First-principles data

Within GFN1-xTB (tight binding), Ge5Si3 (space group P3m1) is found to have a volume of 23 Å³ per atom.
SbPS4 (space group P3m1, No. 156) was studied in PBEsol, where its D(E) averaged from about 0.2 eV below to about 0.2 eV above E_F equals 0.488 states/eV per atom.
A free-standing 2D crystal of ordered HfTe1.5S1.5 (strained +3% along both in-plane axes) was studied in PBEsol, where its vacuum work function equals 4.6 eV.
Within HSE06@PBE, chalcopyrite MgSiN2 is found to have a calculated energy band gap of 4.8 eV. As measured, MgSiN2 (wurtzite-type superstructure, orthorhombic, Pna21) has a band gap of 5.6 eV (powder, X-ray absorption and emission spectroscopy).
K3Fe2CoF9 (space group P4/mmm, No. 123) was studied in PBE+U, where its calculated gap between occupied and unoccupied bands at the sampled k-points (may overestimate the band gap, reported as 0 below 0.1 eV) equals 1.24 eV.
PtNiGeSi (space group Pmc21) (+1% biaxial strain in the (001) plane) was studied in PET-OMat-S (machine-learned potential), where its strain-induced change in total energy equals 1.426 meV/atom and its mean in-plane stress (negative in compression) equals 1.560 GPa.
Within r²SCAN, a free-standing 2D crystal of SnGeBi4Te8 (strained +1.2% along both in-plane axes) is found to have an electron affinity (EA) of 4.4 eV.
In2GaAlP4 (space group I-4, No. 82) was studied in PBEsol, where its volume equals 23 Å³ per atom.
Within r²SCAN, TbCuIn (space group P-62m, No. 189) (remark: doubtful: the run may have ended in a false, metastable or unconverged electronic or spin state) is found to have a D(E) averaged from about 0.2 eV below to about 0.2 eV above E_F of 1.959 states/eV per atom, a spin polarization around the Fermi energy of -80.81 % and a maximum local spin moment of 6.030 μ_B.
A free-standing 2D crystal of InAlO3 was studied in PBEsol (remark: doubtful), where its ionization potential equals 8.0 eV.
PbZnS2 (space group P3m1, No. 156) was studied in SCAN, where its hole effective mass m_h* harmonically averaged over directions equals 0.607 mₑ.
ZnSiO3 (space group Ibam, No. 72) (initially orthorhombic Ibam) was studied in PBEsol (remark: doubtful: it includes the strain energy of another functional's geometry), where its formation enthalpy equals -2.2 eV/atom. Experiment gives ZnSiO3 (phase not stated) a formation enthalpy of -1260 kJ/mol, or -2.612 eV/atom (298 K).
ScBa2NbO6 (space group P4/mmm, No. 123) (with the lattice vectors of ScPb2NbO6) was studied in PBEsol (remark: without LO-TO splitting), where its highest optical phonon frequency at Γ equals 769 cm-1.
Within PBEsol, HfWO5 (space group C2, No. 5) (+3.6% (100) biaxial strain) is found to have a m_e* of 1.88 mₑ.
Within PBEsol, HfSiC2 (space group P6_3mc, No. 186) is found to have a calculated density of 7.375 g/cm^3, an average nearest-neighbour interatomic distance of 1.945 Å, a lattice parameter a of 3.345 Å, a cell length c of 10.71 Å and a mean Hf-site bond distance (CN = 4) of 2.112 Å.
GeWTe8 (space group P422, No. 89) was studied in PBEsol, where its calculated density equals 6.875 g/cm^3, its average nearest-neighbour interatomic distance equals 2.837 Å, its lattice parameter a equals 6.418 Å, its cell length c equals 7.489 Å and its mean Ge-site bond distance (CN = 8) equals 3.060 Å.
ZrTiC2 (space group P4/mmm) was studied in r²SCAN, where its D(E) averaged from about 0.2 eV below to about 0.2 eV above E_F equals 0.135 states/eV per atom, its shear modulus (VRH average) equals 176.0 GPa, its E_Hill equals 423.5 GPa, its stiffness matrix element C11 equals 468.3 GPa, its stiffness matrix element C12 equals 130.7 GPa and its stiffness matrix element C13 equals 111.7 GPa.
Within HSE06@PBE, ordered Sn0.25Si0.75O2 (space group C2/m, No. 12) is found to have a calculated direct band gap of 5.365 eV.
PbZrO3 (space group Amm2, No. 38) (-3% biaxial strain in (001), no Poisson relaxation) was studied in PBE, where its average nearest-neighbour interatomic distance equals 2.091 Å, its shortest bond length from Zr to its first coordination sphere equals 2.004 Å and its longest Zr bond length in the first coordination shell equals 2.199 Å.
ordered In1.5Al0.5O3 (space group R3, No. 146) was studied in PBE0@PBE, where its calculated direct band gap equals 3.865 eV.
HgBe2SeTe2 (space group I-4m2) was studied in PBE, where its hole effective mass m_h* harmonically averaged over directions equals 0.206 mₑ, its shear modulus (VRH average) equals 27.10 GPa, its E_Hill equals 69.29 GPa, its stiffness matrix element C11 equals 91.35 GPa and its stiffness matrix element C12 equals 22.97 GPa.
Within BLYP, Mn (space group Im-3m, No. 229) (remark: not the ground state) is found to have a D(E) averaged from about 0.2 eV below to about 0.2 eV above E_F of 2.116 states/eV per atom, an average Fermi velocity of 2.488 10⁵ m/s, a spin polarization around the Fermi energy of 60.68 % and a maximum local spin moment of 0.926 μ_B. When Mn (I-43m) is measured, the ordered moment is 0.2 μB (for Mn).
Pb3Sn2S5 (space group C2/m, No. 12) was studied in r²SCAN, where its lattice parameter a equals 13.22 Å, its unit-cell edge length b equals 5.911 Å, its cell length c equals 9.350 Å, its calculated density equals 6.548 g/cm^3, its average nearest-neighbour interatomic distance equals 2.905 Å and its conventional-cell β equals 135.0 °.
Cs2KNiF6 (space group Fm-3m, No. 225) was studied in PBE+U, where its lattice parameter a equals 9.112 Å. Experimentally, it has a = 8.93 Å (powder).